Computed values

ZrO2 (Fm-3m), on the lattice of CeO2 by SCAN (remark: doubtful; without LO-TO splitting) -> top optical phonon 403 cm⁻¹ [experiment: unstrained ZrO2 (monoclinic, P21/c): highest zone-centre phonon 757 cm⁻¹ (highest Raman-active mode, Raman spectroscopy)]
CdHgZn2S4 (P3m1), +2% biaxial strain in the (10-10) plane by SevenNet-l3i5+D3(BJ) (machine-learned potential) (remark: without LO-TO splitting) -> top optical phonon 317 cm⁻¹
1T-hafnium(IV) sulfide, -1.5% equibiaxial strain in (0001) by PBE+D3(BJ) (remark: without LO-TO splitting) -> top optical phonon 342 cm⁻¹ [experiment: unstrained HfS2 (1T, P-3m1): highest zone-centre phonon 340.2 cm⁻¹ (300 K, Raman scattering)]
TaSe2 (tantalum(IV) selenide), 2D slab by PBEsol (remark: without LO-TO splitting) -> top optical phonon 268 cm⁻¹
rhombohedral ZnPbSSe (R3m, no. 160) by PET-MAD-S 1.6 (machine-learned potential) (remark: without LO-TO splitting) -> top optical phonon 293 cm⁻¹
alpha-tungsten silicide by PBEsol (remark: without LO-TO splitting) -> top optical phonon 447 cm⁻¹ [experiment: WSi2 (I4/mmm): highest zone-centre phonon 450 cm⁻¹ (film, Raman scattering)]
orthorhombic In2GaAlSb4 (Pmm2, no. 25) by MACE-MPA-0 (machine-learned potential) (remark: without LO-TO splitting) -> top optical phonon 278 cm⁻¹
hexagonal WC (P-6m2), -3% biaxial strain in the (0001) plane by PBEsol (remark: without LO-TO splitting) -> top optical phonon 655 cm⁻¹
tetragonal TiVO4 (I-4m2, no. 119) by PET-OMat-S (machine-learned potential) (remark: without LO-TO splitting) -> top optical phonon 595 cm⁻¹
VS2, sheet, +1% biaxial strain in its plane by r2SCAN (remark: without LO-TO splitting) -> top optical phonon 436 cm⁻¹
tetragonal CaLa2S4 (calcium lanthanum sulphide) (I-42d, no. 122), +1% equibiaxial strain in (001) by PBEsol (remark: without LO-TO splitting) -> top optical phonon 281 cm⁻¹
Ga6N3AsP2 (P31m) by PET-OMat-S (machine-learned potential) (remark: without LO-TO splitting) -> top optical phonon 541 cm⁻¹
Cd2Hg2S3Se (P3m1), +2% biaxial strain in the (10-10) plane, other dimensions held by Stillinger-Weber (force field) (remark: without LO-TO splitting) -> top optical phonon 356 cm⁻¹
tetragonal CdAs2 (cadmium diarsenide) (I4122, no. 98), +1% equibiaxial strain in (001) by PBEsol (remark: without LO-TO splitting) -> top optical phonon 252 cm⁻¹
trigonal MgCdZn2S4 (P3m1, no. 156), (0001)-plane biaxial strain: +2%, cell clamped out of plane by PBEsol (remark: without LO-TO splitting) -> top optical phonon 359 cm⁻¹
tetragonal NbP (niobium monophosphide) (I41md, no. 109) by PBE (remark: without LO-TO splitting) -> top optical phonon 383 cm⁻¹ [experiment: highest zone-centre phonon 389.2 cm⁻¹ (non-centrosymmetric body-centred tetragonal (NbAs type), single crystal, 300 K, polarized micro-Raman)]
BaSe (Fm-3m), on the lattice of BaS by LDA (remark: without LO-TO splitting) -> top optical phonon 136 cm⁻¹ [experiment: unstrained BaSe (Fm-3m): highest zone-centre phonon 100 cm⁻¹ (infrared reflection TO mode)]
orthorhombic BaNiSTe (Pmm2, no. 25) by PET-OMat-S (machine-learned potential) (remark: without LO-TO splitting) -> top optical phonon 296 cm⁻¹
lonsdaleite elemental silicon, +1.6% strain applied along the [0001] axis by PET-OMAD-S (machine-learned potential) (remark: without LO-TO splitting) -> top optical phonon 497 cm⁻¹ [experiment: unstrained Si (4-layer polytype, P63/mmc): highest zone-centre phonon 516 cm⁻¹ (powder, Raman at room temperature)]
trigonal Rb4PtPdC4 (P-3m1, no. 164) by PBEsol (remark: without LO-TO splitting) -> top optical phonon 1825 cm⁻¹
trigonal Al3PAsSb (P3m1, no. 156) by MACE-MPA-0 (machine-learned potential) (remark: without LO-TO splitting) -> top optical phonon 420 cm⁻¹
Cs2GeCl6 (Fm-3m), -2.25% biaxial strain in the (001) plane by PBEsol (remark: without LO-TO splitting) -> top optical phonon 298 cm⁻¹
cubic RuGe2 (Fm-3m, no. 225), in the unit cell of RuCu2 by PET-OMat-S (machine-learned potential) (remark: without LO-TO splitting) -> top optical phonon 214 cm⁻¹
trigonal ordered HfS1.75Se0.25 (P3m1, no. 156), (0001)-plane biaxial strain: -2.25%, cell clamped out of plane by PBE+D3(BJ) (remark: without LO-TO splitting) -> top optical phonon 339 cm⁻¹
Co5Cu (P-3m1) by MEAM (force field) (remark: without LO-TO splitting) -> top optical phonon 266 cm⁻¹
orthorhombic W2MoO9 (Cmmm, no. 65) by PET-OMAD-S (machine-learned potential) (remark: without LO-TO splitting) -> top optical phonon 948 cm⁻¹
MoSe2 (molybdenum(IV) selenide), 2D slab, +1% uniaxial strain along the shortest lattice vector, other dimensions fixed by Stillinger-Weber (force field) (remark: without LO-TO splitting) -> top optical phonon 404 cm⁻¹
B2 CdAg by PBEsol (remark: without LO-TO splitting) -> top optical phonon 138 cm⁻¹
tetragonal PtPdGa2 (P4/mmm, no. 123) by PBEsol (remark: without LO-TO splitting) -> top optical phonon 202 cm⁻¹
α-PbO (P4/nmm), -1.5% biaxial strain in the (001) plane by LDA (remark: without LO-TO splitting) -> top optical phonon 466 cm⁻¹
Ca2CeWS6 (P4/mmm) by SevenNet-0 (machine-learned potential) (remark: without LO-TO splitting) -> top optical phonon 382 cm⁻¹
tetragonal MnAu2 (I4/mmm, no. 139) by CHGNet 0.3.0 (machine-learned potential) (remark: without LO-TO splitting) -> top optical phonon 130 cm⁻¹